We ran r²SCAN on the (001) surface of CuZr2 (I4/mmm) (11.0 Å film) and found that its work function Φ is 3.8 eV.

We ran r²SCAN on palladium monosilicide(001) surface (P213) (4.9-Å-thick slab) and found that its work function Φ is 4.7 eV.

We ran PBE on NiPdSi(110) surface (F-43m) (3.9-Å-thick slab) and found that its work function Φ is 4.9 eV.

We ran PBE on the (001) surface of PtGa (P213) (5.0 Å film) and found that its work function Φ is 4.8 eV.

When a film with its surfaces parallel to the (001) planes of zirconium(IV) carbide (roughly 9 angstroms thick) is calculated with PBE, the work function Φ is 3.9 eV.

When an atomically thin sheet of MoSe2Te2Zr (Cm) (1-layer) is calculated with PBE+D3(BJ), the work function Φ is 4.8 eV.

We ran PBEsol on ClLuPY(11-20) surface (R3m) (7.8-Å-thick slab) and found that its work function Φ is 3.1 eV.

When a film with its surfaces parallel to the (100) planes of GeNi2Si (thickness of about 9 Å, with substitution of the outermost Ge by Ti) is calculated with PBE, the work function Φ is 3.8 eV.

When CuAl2-type NiTa2(101) surface (9.4-Å-thick slab) is calculated with PBE, the work function Φ is 3.7 eV.

We ran PBE+D3(BJ) on an atomically thin sheet of InSbTe3 (R3m) (2-layer-thick film) and found that its work function Φ is 5.1 eV.

When the (110) surface of bct Sn (I4/mmm) (15.1 Å film) is calculated with LDA, the work function Φ is 4.3 eV. In the lab, Sn (I41/amd) shows a work function of 4.42 eV.

We ran PBEsol on palladium diselenide(001) surface (Pa-3) (6.2-Å-thick slab) and found that its work function Φ is 5.2 eV. Experiment gives PdSe2 (puckered pentagonal layered, Pbca) a work function of 4.88 eV (film, 20 layers, Kelvin probe force microscopy).

We ran PBEsol on the (110) surface of AgCuO4 (Imma) (4.1 Å film) and found that its work function Φ is 7.4 eV.

When a film with its surfaces parallel to the (100) planes of GeO4Sn (~10 Å slab cut parallel to {110} of the tetragonal parent structure, with S occupying the outermost O sites) is calculated with LDA, the work function Φ is 6.1 eV.

When an atomically thin sheet of 1T-titanium(IV) selenide (2-layer-thick film) is calculated with optB88-vdW (remark: doubtful), the work function Φ is 5.6 eV.

We ran PBEsol on the (110) surface of YScN2 (P4/mmm) (9.4 Å film) and found that its work function Φ is 3.2 eV.

When the (001) surface of WMo2 (Fmmm) (20.0 Å film) is calculated with PW91, the work function Φ is 4.1 eV.

When a film with its surfaces parallel to the (111) planes of Ir3Zr (roughly 9 angstroms thick) is calculated with SCAN, the work function Φ is 4.8 eV.

We ran LDA on bcc wolfram(111) surface (6.4-Å-thick slab) and found that its work function Φ is 4.4 eV. Experiment gives it a work function of 4.6 eV ((111) face, clean substrate before CO adsorption).

We ran r²SCAN on a sheet of TaS2 and found that its work function Φ is 5.2 eV.

When the (100) surface of Ni2B (I4/mcm) (7.4 Å film) is calculated with r²SCAN, the work function Φ is 4.4 eV.

When NbO4W(010) surface (Cmmm) (10.7-Å-thick slab) is calculated with PBE, the work function Φ is 4.7 eV.

We ran WC on oP10-iron tetraboride(010) surface (10.5-Å-thick slab) and found that its work function Φ is 5.8 eV.

We ran PBEsol on Ag3Au(001) surface (Pmmn) (10.0-Å-thick slab) and found that its work function Φ is 4.9 eV.